crystal  symmetry  case  theory  remark  ω_max(Γ) [cm⁻¹]  lab value
TiO2(B)  C2/m, #12  +2.25% shear strain between [001] and [010]  DFT (PBEsol)  without LO-TO splitting  835  TiO2 (C2/m): highest zone-centre phonon = 857 cm⁻¹ (nanostructure, Raman spectroscopy)
Zn3MgSe2Te2  P3m1, #156  -3.6% biaxial strain in the (0001) plane  DFT (r2SCAN)  without LO-TO splitting  325  -
cobalt aluminum silicide (Co2AlSi2)  P-3m1, #164  +1% biaxial strain in the (0001) plane  PET-OMat-S (machine-learned potential)  without LO-TO splitting  427  -
intermetallic ScAgCuIn  F-43m, #216  +2% biaxial strain in the (001) plane  PET-OMat-S (machine-learned potential)  without LO-TO splitting  203  -
intermetallic YZrAl4  F-43m, #216  -  DFT (r2SCAN)  without LO-TO splitting  439  -
AlB2-type NbB2  P6/mmm  -  BLYP  without LO-TO splitting  729  -
intermetallic LaPdAg2  R3m, #160  -  DFT (PBEsol)  without LO-TO splitting  178  -
palladium nickel germanide (PdNi2Ge4)  R-3m, #166  +4.5% biaxial strain in the (0001) plane  DFT (r2SCAN)  without LO-TO splitting  266  -
Cu2Y2Zn2As3P  Cm, #8  -2% biaxial strain in the (001) plane  DFT (r2SCAN)  without LO-TO splitting  292  -
AlGa2BSb4  P3m1, #156  -  DFT (r2SCAN)  without LO-TO splitting  527  -
tin cadmium mercury telluride (Sn3Cd2HgTe6)  P3m1, #156  -  DFT (r2SCAN)  without LO-TO splitting  150  -
intermetallic OsCu5  Cmmm, #65  -  hybrid DFT (HSE06)  without LO-TO splitting  235  -
K6O2S  P-31m, #162  -  SG4  without LO-TO splitting  286  -
intermetallic Ir2Cu3Al3  P-62m, #189  -  DFT (PBEsol)  without LO-TO splitting  414  -
intermetallic Zr2Hf3Ir  R-3m, #166  -  DFT (PBEsol)  without LO-TO splitting  218  -
GaInNSb  R3m, #160  -  DFT (r2SCAN)  doubtful: this method may have relaxed the cell to another structure than the given one; without LO-TO splitting  672  -